First-principles data

| formula | space group | case | method | remark | result | lab value |
|---|---|---|---|---|---|---|
| CaClO2Sb | P21/m | - | r²SCAN | - | unit-cell parameter a 6.452 Å; cell length b 4.022 Å; lattice parameter c 7.620 Å; mass per unit volume 3.984 g cm⁻³; mean NN distance 2.221 Å; β angle of the conventional unit cell 104.8 degrees | - |
| magnesium zinc tungsten nitride MgZn2WN4 | I-42m | - | SOGGA11 | - | formation energy -0.3 eV atom⁻¹ | - |
| ordered Cs0.5K0.5S | Imm2 | - | HSE06 | - | volume 39 Å3/atom | - |
| intermetallic LaScNi2Sn2 | P-3m1 | at 3 GPa | OFR2 | - | N(E) within ~0.2 eV of EF 0.434 states/eV per atom | - |
| ordered In0.5Ga0.5P0.25As0.75 | Fmm2 | - | DD-RSH-CAM | - | computed energy gap 0.9 eV | - |
| zincblende indium bismuthide | - | - | LDA | - | volume 36 Å3/atom | InBi (P4/nmm): volume = 29.88 Å³/atom (diffraction) |
| Cd3HgZn2Te6 | P3m1 | - | HSE06 | without LO-TO splitting | ω_max(Γ) 188 1/cm | - |
| intermetallic NbCu2 | Immm | - | PBEsol | without LO-TO splitting | ω_max(Γ) 232 1/cm | - |
| intermetallic ScAgGa | P-6m2 | +1.5% strain applied along the [1-100] axis | LDA | - | N(E) within ~0.2 eV of EF 0.716 states/eV per atom; average band velocity magnitude at EF 4.327 10⁵ m/s; energy difference ΔE with respect to the unstrained lattice 2.060 meV atom⁻¹; axial stress under uniaxial loading (tensile positive) 2.473 GPa | - |
| europium indium aluminum germanide EuInAlGe2 | P3m1 | - | rev-vdW-DF2+U | - | electron spin polarization in an energy window around EF 17.14 %; highest spin magnetic moment among all atomic sites 6.723 Bohr magnetons | - |
| radium calcium oxide Ra3CaO4 | Cmmm | - | PBEsol | - | minimum optical phonon frequency ω_min at the Γ point (imaginary modes negative) -140.7 1/cm; average electronic part of the relative permittivity 4.409; n∞ (orientational average) 2.100 | - |
| GePtS | P213 | - | PBEsol | - | harmonic average of the effective mass of holes over crystal directions 0.325 mₑ; shear modulus (VRH average) 84.62 GPa; E_Hill 214.5 GPa; elastic constant C11 303.0 GPa; elastic constant C12 79.20 GPa; elastic constant C44 70.09 GPa | - |
| CaTiPt2Al | I-4m2 | - | PET-MAD-S 1.6 (machine-learned potential) | - | formation energy -1.0 eV atom⁻¹ | - |
| niobium cobalt phosphide NbCoP | P-62m | - | MACE-MPA-0 (machine-learned potential) | without LO-TO splitting | ω_max(Γ) 386 1/cm | - |
| Sr5MgS6 | C2/m | - | PBEsol | - | formation energy -2.0 eV atom⁻¹ | - |
| ordered RbLi2P0.5Sb0.5 | Pmm2 | using the Cs2Li4PSb cell parameters | HSE06 | - | computed lowest direct bandgap 0.874 eV | - |
| ordered NdRuGe0.5Si0.5 | P4mm | at 4 GPa | HSE06 | - | N(E) within ~0.2 eV of EF 0.517 states/eV per atom; electron spin polarization in an energy window around EF -17.69 %; highest spin magnetic moment among all atomic sites 3.148 Bohr magnetons | - |
| Al4NP2Sb | P-4m2 | (110) plane strained biaxially by +0.8% | r²SCAN | without LO-TO splitting | ω_max(Γ) 498 1/cm | - |
| open-framework silicon (Si24) | Cmcm | (010) plane strained biaxially by -1% | SevenNet-0 (machine-learned potential) | - | volume 22 Å3/atom | unstrained Si (Fd-3m): volume = 20.02 Å³/atom (300 K, diffraction) |
| intermetallic BaNaMg2In2 | P-3m1 | - | vdW-DF-cx | - | computed energy gap 0.0 eV | - |
| calcium lutetium lithium sulfide CaLuLiS3 | C2/m | - | WC | - | electron effective mass 0.37 mₑ | - |
| intermetallic MgLaSn | P4/nmm | - | optB86b-vdW | - | N(E) within ~0.2 eV of EF 0.910 states/eV per atom | - |
| AsBi3Ga3In | Amm2 | - | HISS | - | volume 30 Å3/atom | - |
| C4Ge2HfSi5 | P3m1 | - | r²SCAN | - | formation energy 0.1 eV atom⁻¹ | - |